Simulation summary

TiW4C5 (R-3m), treated as non-magnetic by r2SCAN => cell volume per atom 10.2 Å3/atom
La4O4Br3Cl (Amm2) by HSE06 => magnetization M 0.00 μB per atom
BaReO3N (P-1) by HSE06 => cell volume per atom 17.2 Å3/atom
Ti2Fe2AlC3 (P6_3/mmc) by r2SCAN => ΔH_f -0.44 eV atom⁻¹
NaMoO3 (R-3) by r2SCAN => cohesive energy (E_coh) 5.12 eV atom⁻¹
cristobalite-type boron phosphate (I-4) by r2SCAN => elastic shear modulus 66 GPa, Young's modulus 148 GPa
lithium tetraselenophosphate (Li3PSe4) (I-42m) by DD-r2SCANH with spin-orbit coupling => calculated band-gap energy 3.63 eV
FeBr3 (R-3) by r2SCAN+rVV10 => cell volume per atom 27.1 Å3/atom
Rb3PdH3 (P4/mmm) by PBE => magnetization M 0.00 μB per atom
RbMg2AlSe4 (Ama2) by HSEsol => cell volume per atom 28.5 Å3/atom
LaCrOSe (P4/nmm) by HSE06 => calculated band-gap energy 1.60 eV
AgIrF6 (R-3) by r2SCAN+rVV10 => ΔH_f -1.61 eV atom⁻¹
Cs4NaGdTe4 (I-4) by PBE => calculated band-gap energy 1.38 eV
Cs9Ni8O17 (Cm) by r2SCAN+U => cell volume per atom 22.6 Å3/atom
Gd2Ir11B7 (Pm) by r2SCAN => magnetization M 0.00 μB per atom
Sr2CuF6 (Cmce) by r2SCAN (remark: the magnetic order is undecided) => maximum local magnetic moment 0.76 Bohr magnetons, μ_0M 0.10 T, magnetic energy difference ΔE = E_other − E_FM (lowest-energy other order) 0.0 meV per magnetic atom
ZrP2S6 (P4_2/m) by HSE06 => calculated E_g^dir 2.83 eV
BaCdO2 (Pnma) by HSE06 => calculated band-gap energy 2.26 eV
K3BP2 (C2/c) by PBE => cell volume per atom 29.7 Å3/atom; vs measured: volume 29.20 Å³/atom (diffraction)
Pd6Tl2B (P4/mmm) by r2SCAN => cell volume per atom 15.8 Å3/atom
molybdenum trioxide (MoO3) (P4/ncc) by DD-r2SCANH with spin-orbit coupling => calculated band-gap energy 1.80 eV; vs measured: MoO3 (orthorhombic layered, Pnma): band gap 3.0 eV
calcium ferrite (CaFe2O4) (C222_1) by r2SCAN+U => maximum local magnetic moment 3.69 Bohr magnetons, μ_0M 0.00 T, magnetic energy difference ΔE = E_other − E_FM (lowest-energy other order) -290 meV per magnetic atom; vs measured: CaFe2O4 (Pnma): ordered moment 4 μB (for Fe, 4.2 K)
LiPdPtZn (I4/mmm) by r2SCAN+rVV10 => bulk modulus B 149 GPa
chromium monogermanide (CrGe) (Amm2) by r2SCAN => theoretical density 6.39 g cm⁻³, cohesive energy (E_coh) 3.64 eV atom⁻¹, density of states at the Fermi level 0.554 per eV per atom